DFT results

bcc Sb by r²SCAN → calculated density 7.528 g/cm3, mean nearest-neighbour distance 3.268 angstrom, cell length a 3.773 angstrom, d_min(Sb–any atom) 3.268 angstrom [lab value: Sb (alpha (grey), rhombohedral, R-3m): density = 6.68 g/cm³ (298 K)]
monoclinic BaCoFeF7 [C2, #5] by PBE+U → cell volume per atom 14 A^3/atom
cubic Sr2PbZrO6 [Fm-3m, #225] by PBE → calculated lowest direct bandgap 2.295 eV
rhombohedral Li2TaNbO6 [R-3, #148], +1.5% strain applied along the [0001] axis by PBE → average lateral strain -0.459 %
orthorhombic ordered W0.5Mo0.5N [Pmm2, #25] by r²SCAN → distance from tungsten to the furthest atom in its first coordination sphere 2.194 angstrom
alpha-Nb2C [Pnma, #62], -0.8% strain applied along the [010] axis by MACE-MPA-0 (machine-learned potential) → cell volume per atom 14 A^3/atom
rhombohedral CrMoC2 [R-3m, #166], ε_biax = +2% in the (0001) plane, all other strains zero by PBE → mean nearest-neighbour distance 2.138 angstrom, shortest center-to-vertex distance in the Mo coordination polyhedron 2.193 angstrom, distance from molybdenum to the furthest atom in its first coordination sphere 2.193 angstrom
GeIn2Te4, 2D sheet, isotropic in-plane strain of -0.75% by PET-MAD-S 1.6 (machine-learned potential) → ΔE vs. the undeformed cell 0.971 meV atom⁻¹, average in-plane stress σ2D (+ tensile, − compressive) -0.950 N/m
trigonal AuScAsCl [P3m1, #156] by rev-vdW-DF2 → cell volume per atom 25 A^3/atom
RbH2PO3Te [Cm] by PBEsol → B0 20 GPa
tetragonal LaSi2NbO8 [I-4m2, #119], (100) biaxial strain, ε = +1.6% by CHGNet 0.3.0+D3(BJ) (machine-learned potential) → cell volume per atom 12 A^3/atom
trigonal PtReSe4 [P3m1, #156] by PBEsol → electronic density of states near the Fermi level (within about 0.2 eV) 0.533 states/eV per atom, electron spin polarization in an energy window around EF 77.29 %, maximum spin magnetic moment on a single atom 0.852 μ_B
NbReCo2P2 [Pmn21] by PET-OMat-S (machine-learned potential) → B0 241 GPa
cubic P2O3 [Fd-3m, #227] by r2SCAN+D4 → electron effective mass m* 2.69 m_0
monoclinic AuAgIn3 [C2, #5], keeping the AuAgSn3 lattice by PBE (remark: doubtful) → electronic density of states near the Fermi level (within about 0.2 eV) 0.451 states/eV per atom
hexagonal ordered GaTe0.5Se0.5 [P-6m2, #187], -1.6% strain applied along the [1-100] axis by PBE+D3(BJ) → cell volume per atom 27 A^3/atom
tetragonal Zr4CoAg [I422, #97] by EAM (force field) → C44 38.32 GPa
orthorhombic TiNbRh4Al2 [Pmm2, #25], keeping the TiNbCo4Al2 lattice by PBE → electronic density of states near the Fermi level (within about 0.2 eV) 0.622 states/eV per atom
cubic ordered In0.75Ga0.25P [P-43m, #215] by HSE06@PBE → calculated Eg 1.3 eV [lab value: In0.75Ga0.25P (P63mc): band gap = 1.6 eV (nanostructure, 10 K, photoluminescence assigned to band-to-band emission)]
YSc2N3 [C2/c] by PBEsol → cell volume per atom 12 A^3/atom
tetragonal Ba3HfTi2O9 [P4mm, #99], (001) biaxial strain, ε = -1.2% by PBE → cell volume per atom 14 A^3/atom
trigonal BiSb2Se3 [P3m1, #156] by PW91 (remark: doubtful: the gap is so narrow that the bands may be crossed or inverted) → calculated lowest direct bandgap 0.175 eV
hexagonal TiNbN2 [P-6m2, #187] by r²SCAN (remark: doubtful: it includes the strain energy of another functional's geometry) → enthalpy of formation -1.5 eV atom⁻¹
γ-Si3N4 by PBE → cell volume per atom 9 A^3/atom [lab value: Si3N4 (P63/m): volume = 10.40 Å³/atom (295 K, diffraction)]